Calculated properties

Task: estimate the the Bethe-Salpeter equation for an X-ray absorption spectrum (on r2SCAN's bands) result for ilmenite-type zinc metatitanate.
Answer: BSE absorption cross-section at the first O K-edge peak 1.47 Mb

Task: estimate the DFT (r2SCAN) result for MgBeTe2 (I-42d).
Answer: r2SCAN phonon thermal conductivity in the a direction at 300 K from Boltzmann transport theory 16.72 W/(m K), b-axis lattice thermal conductivity at 300 K from the Boltzmann transport equation with r2SCAN 16.72 W/(m K), c-axis lattice thermal conductivity at 300 K from the Boltzmann transport equation with r2SCAN 14.63 W/(m K), phonon mean free path at which the normalized cumulative κL reaches 0.5 (BTE with r2SCAN, T = 300 K) 98.5 nm, lattice contribution to the thermal conductivity at 300 K (directional average, single isotope per element, r2SCAN + BTE) 18.52 W/(m K) and four-phonon scattering fraction for heat-carrying modes at 300 K from the Boltzmann transport equation with r2SCAN 13.4 %

Task: estimate the DFT (r2SCAN) result for a Nb5GaC2(011) slab (Immm).
Answer: γ_surf 2.28 J m⁻²

Task: estimate the DFT (r2SCAN) result for ZrCrAs2 (P63mc).
Answer: formation energy -0.82 eV per atom

Task: estimate the G0W0 from r2SCAN (with r2SCAN's spin-orbit coupling added) result for Ca2Nb2O7 (calcium pyroniobate) (P-31m).
Answer: calculated G0W0+SOC direct band gap 7.39 eV and calculated difference between the direct and fundamental band gaps (G0W0+SOC) 0.04 eV

Q: What does DFT (r2SCAN) give for the (110) surface of FeCo2B (Pnma)?
A: The γ_surf is 2.51 J m⁻².

Task: estimate the DFT (r2SCAN) result for CaGeSe2 (Pm).
Answer: formation energy -1.24 eV per atom

Q: What does DFT (r2SCAN) give for D019 WIr3?
A: The density ρ is 21.86 g cm⁻³, the signed distance to the hull of all other phases (positive above) is -65 meV atom⁻¹, the cohesive energy Ec is 7.70 eV per atom and the density of states at the Fermi level is 0.50 per eV per atom.

Task: estimate the DFT (r2SCAN) result for Ag2HgSiTe4 (I-42m).
Answer: λ (r2SCAN, 0.05 holes/atom) 0.307, r2SCAN ωln for hole doping of 0.05 per atom 6.3 meV, Tc (anisotropic, r2SCAN, 0.05 holes/atom) 0.0 K and superconducting critical temperature Tc at a hole concentration of 0.05 per atom in r2SCAN 0.0 K

Q: What does Boltzmann equation in r2SCAN give for Zn3SeS2 (Cc)?
A: The max-to-min anisotropy ratio of the phonon thermal conductivity at 300 K from r²SCAN BTE calculations is 1.19, the smallest principal value of the lattice thermal conductivity tensor at 300 K from the Boltzmann transport equation with r²SCAN is 16.36 W/(m K), the r2SCAN Boltzmann-equation mean phonon linewidth relative to frequency at 300 K is 1.47 %, the orientation-averaged phonon thermal conductivity at 300 K from r²SCAN Boltzmann transport calculations is 17.88 W/(m K) and the average lattice thermal conductivity at 300 K for a grain size of 20 nm (r2SCAN) is 2.92 W/(m K).

Task: estimate the DFT (r2SCAN) result for a NaBa3O2(10-1) slab (P21/m).
Answer: γ_surf 0.18 J m⁻²

Q: What does hybrid DFT (HSE06) give for AgCuAl2Te4 (I-4)?
A: The calculated direct band gap is 2.13 eV.

Task: estimate the DFT (r2SCAN) result for Re3Fe13 (Amm2).
Answer: formation energy 0.05 eV per atom

Q: What does phonons alone in r2SCAN, at 300 K give for CsCl-type ZrRu (spin-orbit: if heavy)?
A: The r2SCAN electron-phonon resistivity at 300 K, SOC-corrected where applicable is 6.18 μΩ cm and the electronic mean free path ℓ at T = 300 K from r²SCAN, with any spin–orbit coupling correction included is 35.4 nm.

Task: estimate the r2SCAN+U result for La5Mo2O12 (C2).
Answer: formation energy -3.28 eV per atom

Q: What does DFT (r2SCAN) give for BaAuGa (P213)?
A: The density ρ is 7.93 g cm⁻³, the signed distance to the hull of all other phases (positive above) is -42 meV atom⁻¹, the cohesive energy Ec is 3.50 eV per atom and the density of states at the Fermi level is 0.23 per eV per atom.

Q: What does r2SCAN+rVV10 give for Lu7Pd2Te2 (Imm2)?
A: The incompressibility is 73 GPa.

Task: estimate the AMSET (on r2SCAN's bands) result for LiCa2CuN2 (P42/mnm).
Answer: electron mobility in the photodiode 26.1 cm² V⁻¹ s⁻¹ and mobility μp of holes in the photodiode material 3.6 cm² V⁻¹ s⁻¹

Q: What does DFT-PBEsol give for Ba3Nb2S7 (I4/mmm)?
A: The logarithmically averaged phonon energy ħω_log is 17.2 meV and the electron–phonon coupling constant times mean square phonon energy is 148 meV².

Q: What does DFT (r2SCAN) give for Sc3GaO (Pm-3m)?
A: The formation energy is -1.64 eV per atom.

Q: What does optB86b-vdW give for β-molybdenum monoboride (Cmcm)?
A: The formation energy is -0.50 eV per atom.
In experiments on MoB (I41/amd), the formation enthalpy is -103.9 kJ/mol (powder, 298 K).

Task: estimate the r2SCAN, quasi-harmonic to first order result for Mg5Pd6Ag4Si16 (F-43m).
Answer: direction-averaged linear expansion coefficient αL(300 K) computed with the r2SCAN functional 13.82 ppm/K, average linear thermal expansion coefficient from 300 to 1000 K calculated with r2SCAN 14.8 ppm/K, average Grüneisen parameter at 300 K (r2SCAN) 1.95 and r2SCAN thermal pressure coefficient at 300 K 4.46 MPa/K

Task: estimate the DFT (r2SCAN) result for an Ag2CdSiSeS3(001) slab (Cm) (remark: may be polar).
Answer: γ_surf 0.96 J m⁻²

Q: What does r2SCAN+U give for Cu5Zn6V6O26 (P-1)?
A: The modulus of rigidity (G) is 43 GPa and the Young's modulus E is 110 GPa.

Q: What does DFT (r2SCAN) give for a TiV2Cr(001) slab (Immm)?
A: The γ_surf is 2.27 J m⁻².

Q: What does r2SCAN+U, with PBEsol+U's ε∞ give for Sr2GdCu2TaO8 (I4/mcm)?
A: The total (electronic + ionic) dielectric constant is 50.5.

Task: estimate the DFT (r2SCAN) result for NbNiSi (Pnma).
Answer: ρ(300 K) for 8 nm × 8 nm wire (r2SCAN, SOC-corrected where applicable) 70.5 μΩ cm, Drude relaxation time at 300 K (r2SCAN, with any spin-orbit correction) 10.0 fs, phonon contribution to the electrical resistivity at 77 K (Ziman formula) 9.37 μΩ cm, unscreened free-carrier plasma energy (r2SCAN meta-GGA, any SOC correction included) 2.65 eV, temperature coefficient of the phonon-limited resistivity at 300 K (r2SCAN, with any spin-orbit correction) 0.376 % per K and maximum-to-minimum directional resistivity ratio from r2SCAN with any spin-orbit coupling correction 1.82

Q: What does r2SCAN+rVV10 give for PdSeS (P212121)?
A: The cell volume per atom is 20.5 Å³/atom.

Task: estimate the r2SCAN+rVV10 result for Y2TeS2 (Immm).
Answer: density ρ 4.11 g cm⁻³, signed distance to the hull of all other phases (positive above) 15 meV atom⁻¹ and cohesive energy Ec 5.63 eV per atom

Q: What does r2SCAN+U give for NiGeO2 (P1)?
A: The phonon mean free path at 50% cumulative lattice thermal conductivity at 300 K (BTE, r2SCAN+U) is 21.0 nm and the four-phonon contribution to the total scattering rate of heat-carrying phonons at 300 K (BTE, r2SCAN+U) is 25.4 %.

Q: What does isotropic Eliashberg theory in r2SCAN give for Pd4Ga3Ge (R3)?
A: The isotropic Eliashberg Tc is 0.0 K.

Q: What does r2SCAN with independent particles and HSE06's gap, at long wavelengths give for orthorhombic lanthanum scandate?
A: The independent-particle birefringence Δn in the long-wavelength limit is 0.035 and the independent-particle refractive index in the long-wavelength limit is 2.04.
Measurements on LaScO3 (Pnma) find a refractive index of 2.11 (film, ellipsometry at 400 nm).